Calculated properties

According to r2SCAN, Cd4Pt (#229) has a ΔE_f of -0.26 eV/atom.
According to r2SCAN, Ir6Mn6Ta (#65) has a mean atomic volume of 14.3 Å³ per atom.
Experiment gives CdBiO2I (alloy, I4/mmm) a band gap of 2.52 eV (nanostructure, optical absorption edge). At the r2SCAN+D4 level, CdBiO2I (#38) shows a calculated bandgap energy of 2.10 eV.
At the r2SCAN level, BiGa5Ba5 (#187) shows a crystal density of 5.97 g/cc, a formation energy ΔE_cp relative to the most competing phases of 16 meV/atom, a cohesive energy of the solid of 3.10 eV/atom and a total DOS at the Fermi energy of 0.23 per eV per atom.
According to r2SCAN+D4, HfS2 (P63/mmc) has a magnetization M of 0.00 Bohr magnetons per atom.
According to PBEsol+DMFT at 600 K, paramagnetic, Mn2Li9P4Cl (#87) (double counting: following, kelvin: 600) has a charge gap of the paramagnetic DMFT solution of 1.7 eV, a largest dynamically screened local magnetic moment along a single axis in the paramagnetic phase (DMFT) of 4.6 μ_B and a largest equal-time local moment ⟨m_z²⟩^(1/2) from dynamical mean-field theory (DMFT) of 4.68 μ_B.
At the r2SCANh level, AlMgPSe (#31) shows a ΔE_f of -1.07 eV/atom.
According to r2SCAN+U, CrOF (Pmn21) has a calculated smallest direct band-gap energy E_g,dir of 2.41 eV.